First-principles data

formula & symmetry & case & theory & atomic volume [Å³/atom] & experimental value \\
\hline
Heusler NbNi$_2$Sn & - & - & N12 & 14.3 & volume 14.74 Å³/atom (diffraction) \\
NaCl$_3$ & R-3m & -1% [1-100] uniaxial strain & PBEsol & 29.1 & - \\
Sb$_2$Se$_2$Te & R-3m & -1% [11-20] uniaxial strain & r2SCAN+D3(BJ) & 28.7 & unstrained Sb2Se2Te (R3m): volume 28.79 Å³/atom (diffraction) \\
BaPbTa$_2$O$_6$ & P4/mmm & (001) plane strained biaxially by -1% & r²SCAN & 13.4 & - \\